First-principles data

formula & symmetry & measured & method & remark & result \\
\hline
GaVF6 & R-3 & - & r²SCAN+U & the magnetic order is undecided & largest site-resolved magnetic moment 1.55 Bohr magnetons; magnetization 0.24 T; energy of the lowest non-ferromagnetic order relative to the ferromagnetic state 0.0 meV per magnetic atom \\
Li$_3$Sc$_2$ & I4/mmm & - & r2SCAN meta-GGA & - & largest site-resolved magnetic moment 0.21 Bohr magnetons; magnetization 0.00 T; magnitude of the spin polarization at the Fermi level 0.00 %; energy of the lowest non-ferromagnetic order relative to the ferromagnetic state -4 meV per magnetic atom \\
CeGa$_2$ & P6/mmm & saturation moment per atom 0.4667 μB & r2SCAN meta-GGA & - & largest site-resolved magnetic moment 0.94 Bohr magnetons; magnetization 0.18 T; magnitude of the spin polarization at the Fermi level 64 %; energy of the lowest non-ferromagnetic order relative to the ferromagnetic state 5 meV per magnetic atom \\
SrLaMnTaO6 & Pc & - & r²SCAN+U & - & largest site-resolved magnetic moment 4.22 Bohr magnetons; magnetization 0.00 T; energy of the lowest non-ferromagnetic order relative to the ferromagnetic state -5 meV per magnetic atom \\